compound & space group & theory & result & observed \\
\hline
EuCuBi & P6$_{3}$/mmc & r2SCAN+rVV10 & largest atomic moment 6.89 μB; magnetisation 1.06 T; size of the spin polarisation at Fermi level 95 %; lead of parallel spins over the best other order 6 meV per magnetic atom & saturation moment per atom 2.43 μB (hexagonal ZrBeSi-type, single crystal, in a saturating field, along c, 2 K, isothermal magnetisation up to 16 T) \\
WBO$_{3}$ & R$\bar{3}$c & r²SCAN & calculated least direct gap 1.59 eV & - \\
VTcI$_{6}$ & P2$_{1}$/m & r2SCAN+rVV10 & spin polarisation of a current along its best direction 0.0 %; largest altermagnetic splitting 0.00 eV; mean altermagnetic splitting 0.000 eV & - \\
Na$_{2}$OsSbO$_{6}$ & P2$_{1}$/c & r²SCAN & net moment 0.0 μB/atom & - \\